Computed values

LC-ωPBE run on AlBP2 (Pmn21), +2.25% uniaxial strain along [100], other dimensions held finished: calculated lowest direct band-gap energy E_dir = 5.976 eV
r2SCAN run on MgZnSi2N4 (I-4) finished: ΔE_f = -1.20 eV atom⁻¹
RPA@r2SCAN run on La2CF2 (P-3m1) finished: ΔE_f = -2.40 eV atom⁻¹
PET-OMAD-S (machine-learned potential) run on RbCdYBr6 (P312) finished: average volume per atom = 37.0 Å3/atom
HSE06 run on Cd3Nb2O8 (C2/m) finished: calculated lowest direct band-gap energy E_dir = 4.845 eV
PBEsol run on HfSiS4 (I41/amd) finished: elastic constant C13 = 63.13 GPa, elastic constant C33 = 240.4 GPa, elastic constant C44 = 49.60 GPa, ν (Hill average) = 0.291, aggregate compressional wave velocity V_P = 5.834 km/s, polycrystalline transverse sound velocity = 3.166 km/s
SevenNet-0 (machine-learned potential) run on Sc2HfO5 (C2/c) finished: ΔE_f = -3.56 eV atom⁻¹
PBEsol run on LaBiAl2O6 (R3), +3% biaxial strain in the (0001) plane, other dimensions held (remark: doubtful) finished: signed birefringence (n_ε − n_ω) = -0.049
LDA run on Pt5IrSi3 (Amm2) finished: density of electronic states g(E) within roughly 0.2 eV on either side of the Fermi level = 0.437 states/eV per atom
BEEF-vdW run on NiSi (P63/mmc) finished: density of electronic states g(E) within roughly 0.2 eV on either side of the Fermi level = 0.453 states/eV per atom, Fermi-surface average of v_F = 6.970 10⁵ m/s
B1WC run on Li2AgAuZrS4 (I222) finished: calculated lowest direct band-gap energy E_dir = 2.889 eV
PET-OMat-S (machine-learned potential) run on Mn2AlSi (I4mm) (remark: without LO-TO splitting) finished: top zone-centre optical mode = 420 1/cm
PBEsol+U run on KAlF2Cl2 (P4/mmm) finished: electron effective mass m* = 0.42 m_0
HISS run on Hg3ZnSeTe3 (Pmm2), +0.8% biaxial strain in the (001) plane finished: average volume per atom = 31.6 Å3/atom
r2SCAN run on TiNbZn2 (P4/mmm), -1% uniaxial strain along [100] finished: calculated band gap E_g = 0.00 eV
HSE06 run on InAl3P2As2 (Cm) (remark: doubtful: it includes the strain energy of another functional's geometry) finished: ΔE_f = -0.59 eV atom⁻¹
r2SCAN run on MoFe2Ni (P4/mmm), at 2.5 GPa (remark: doubtful; without LO-TO splitting) finished: top zone-centre optical mode = 280 1/cm
HSE06 run on BaSr2CaSe4 (Cmmm) finished: mass per unit volume = 4.480 g/cm^3, average nearest-neighbor distance ⟨d_NN⟩ = 3.088 Å, lattice constant a = 8.890 Å, unit cell dimension b = 12.56 Å, cell parameter along the c axis = 4.438 Å, Ba–neighbour distance averaged over the 6 closest atoms = 3.249 Å
HISS run on MoSi5Ge6 (P3m1) finished: average volume per atom = 21.2 Å3/atom
SevenNet-l3i5 (machine-learned potential) run on Cu4Ni (C2/m) finished: ΔE_f = 0.01 eV atom⁻¹
MS-PBEl run on Fr2KSbH2F4 (I4/mmm) finished: calculated lowest direct band-gap energy E_dir = 2.589 eV
PET-OMAD-S (machine-learned potential) run on K2NiF4-type Sr2TiO4 finished: average volume per atom = 13.4 Å3/atom [experiment: volume = 13.58 Å³/atom (diffraction)]
PET-OMat-S (machine-learned potential) run on Zn7S2Se2Te3 (R3m) finished: wavenumber of the lowest-lying optical phonon at the Brillouin zone centre (negative if imaginary) = 24.69 1/cm, directionally averaged lattice thermal conductivity κ_L at room temperature = 6.019 W/(m·K), κ_lat ⊥ c at room temperature = 6.297 W/(m·K), c-axis lattice thermal conductivity at room temperature = 5.462 W/(m·K), directionally averaged lattice thermal conductivity at room temperature without isotope scattering = 6.164 W/(m·K)
r2SCAN+D4 run on Sr2SCl2 (R-3m) finished: average volume per atom = 30.1 Å3/atom
r2SCAN run on KTlI2 (R3m), +3% uniaxial strain along [11-20] finished: wavenumber of the lowest-lying optical phonon at the Brillouin zone centre (negative if imaginary) = 38.42 1/cm, mean high-frequency relative permittivity = 3.645, zero-frequency electronic refractive index (directional average) = 1.909
r2SCAN run on CaPbO2S (P4mm) finished: calculated band gap E_g = 0.00 eV
PBEsol run on Ag5Sn (P-62m), +2% biaxial strain in the (0001) plane, other dimensions held finished: calculated band gap E_g = 0.00 eV
HSE06+D3(BJ) run on Hf2TaSe3Te3 (P3m1) finished: calculated band gap E_g = 0.00 eV
AFQMC run on SbP3 (R3) finished: E_coh = 3.162 eV atom⁻¹
SCAN+rVV10 run on Te4As3PSe2 (Cm) (remark: doubtful: the cell and its end members may not have kept one structure) finished: energy of mixing ΔE_mix (reference states: Te2As2Se and Te2P2Se, both in space group R-3m) = 0.795 meV/atom
r2SCAN+D3(BJ) run on AgNCO (Cmcm), +1.6% biaxial strain in the (010) plane, other dimensions held finished: wavenumber of the lowest-lying optical phonon at the Brillouin zone centre (negative if imaginary) = 24.50 1/cm
HSE06 run on GaBP2 (P-4m2), +1.6% uniaxial strain along [100], other dimensions held finished: calculated lowest direct band-gap energy E_dir = 1.378 eV